Computed values

[DFT (r2SCAN)] RbNbO3 in R3m: cell volume per atom = 13.7 Å^3/atom [lab value: RbNbO3 (P-1): volume 17.27 Å³/atom (diffraction)]
[hybrid DFT (HSE06)] Ta7BiO19 in No. 188: net magnetization = 0.00 μB per atom
[DFT (r2SCAN)] ZrHfC in No. 12: crystal density = 9.27 g/cc, energy relative to competing phases = 41 meV per atom, energy of cohesion = 7.28 eV atom⁻¹, DOS at EF = 0.58 per eV per atom
[r2SCAN+U] copper oxyselenite in No. 198, temperature: 300 (remark: without scattering by spins): maximum directional κL at 300 K from the r2SCAN+U phonon Boltzmann transport equation = 0.77 W m⁻¹ K⁻¹, average lattice thermal conductivity of the isotopically pure crystal at 300 K (BTE, r2SCAN+U) = 0.77 W m⁻¹ K⁻¹, r2SCAN+U phonon thermal conductivity in the a direction at 300 K from Boltzmann transport theory = 0.77 W m⁻¹ K⁻¹, lattice contribution to the thermal conductivity along b at 300 K (Peierls–Boltzmann equation, r2SCAN with a Hubbard U correction) = 0.77 W m⁻¹ K⁻¹, lattice thermal conductivity along the c axis at 300 K (BTE, r2SCAN+U) = 0.77 W m⁻¹ K⁻¹
[r2SCAN+rVV10] thallium bismuth telluride in No. 194: cell volume per atom = 34.9 Å^3/atom
[DFT (r2SCAN)] TcIrMg2O6 in No. 7: highest magnetic moment on any atom = 1.50 μB, μ0M = 0.00 T, abs((N_↑ − N_↓)/(N_↑ + N_↓)) at EF = 0.00 %, energy gain of the FM state over the most stable alternative spin configuration = -24.3 meV per magnetic atom
[hybrid DFT (HSE06)] LiSiBO4 in No. 82: calculated Eg = 8.59 eV
[hybrid DFT (HSE06)] MgGa2GeN4 in I-42m, temperature: 300: κL along the highest-κL direction (BTE, HSE06, 300 K) = 91.96 W m⁻¹ K⁻¹, HSE06-BTE average κ_lat at 300 K with no isotope scattering = 99.16 W m⁻¹ K⁻¹, Γ_4ph/Γ_total of heat-carrying modes (300 K, BTE, HSE06) = 2.2 %, Λ at κ_cum/κL = 0.5 (HSE06 phonon BTE, 300 K) = 315.1 nm, BTE-calculated a-axis lattice thermal conductivity κL at T = 300 K at the HSE06 level = 90.84 W m⁻¹ K⁻¹, lattice thermal conductivity along the b axis at 300 K from the Boltzmann transport equation with HSE06 = 90.84 W m⁻¹ K⁻¹